First-principles data

V3Co (space group Pm-3n), Nb substituting for Co, 1 in 8
functional: vdW-DF3-opt2
N(E) within ~0.4 eV of EF: 1.062 states/eV per atom

trilithium tantalate (space group I-43m)
functional: PBEsol
hole conductivity effective mass (directional harmonic mean): 2.081 mₑ

Sr6As2PAt3 (space group C2/m)
functional: r2SCAN
mean separation ⟨d⟩ between phosphorus and its 6 closest neighbors: 3.044 angstrom
mean separation ⟨d⟩ between arsenic and its 6 closest neighbors: 3.093 angstrom

alpha-cristobalite SiO2 (space group P41212), Pd substituting for Si, 1 in 8
functional: HSE06
calculated HOMO-LUMO energy gap ΔEHL: 1.838 eV
net magnetic moment of the simulation cell (spin only): 2 Bohr magnetons
highest spin moment of any atom: 0.732 Bohr magnetons

Sr4BiTe3 (space group Pm-3m), neutral antisite bismuth on the strontium sublattice (next to 6 Te), 32-site supercell, all Δμ = 0 relative to the elemental phases
functional: HSE06
remark: doubtful: it includes the strain energy of another functional's geometry
defect formation energy: 3.30 eV

AuAsTe (space group C2/m), (100) facet, film 11.5 angstroms in thickness
functional: r2SCAN
work function Φ: 4.47 eV

CdS (space group Pmmn), As substituting for S (site 1 of 2), 1 in 12
functional: r2SCAN
remark: doubtful: the moment doesn't fit the electron count, so bands are partly filled on this k-mesh
net magnetic moment of the simulation cell (spin only): 0.778 Bohr magnetons
highest spin moment of any atom: 0.242 Bohr magnetons

Hf4NbS10 (space group C2/m)
functional: r2SCAN+D3(BJ)
E_form: -1.74 eV/atom

TiWO3 (space group C2/m), (100) facet, film 20.8 angstroms in thickness
functional: r2SCAN
γ_surf: 1.33 J/m2

Rb3Na2AuSb2 (space group R-3m)
functional: HSE12s
calculated widest gap in the density of states around EF: 1.327 eV
calculated HOMO-LUMO energy gap ΔEHL: 1.327 eV

Zr2ScIr6Co3 (space group C2/m)
functional: PBEsol
remark: doubtful: the cell and its end members may not have kept one structure
ZrIr2Co–ScIr2Co mixing energy (P4/mmm endmembers as reference): 3.294 meV/atom

Ni3V2O8 (space group Cmce), Mo substituting for V, 1 in 4
functional: HSE06
calculated widest gap in the density of states around EF: 2.010 eV
calculated HOMO-LUMO energy gap ΔEHL: 1.078 eV
net magnetic moment of the simulation cell (spin only): 11 Bohr magnetons
highest spin moment of any atom: 1.724 Bohr magnetons
lab value: undoped Ni3V2O8 (Kagome staircase, Cmce): band gap = 2.29 eV (single crystal, 300 K, optical absorption)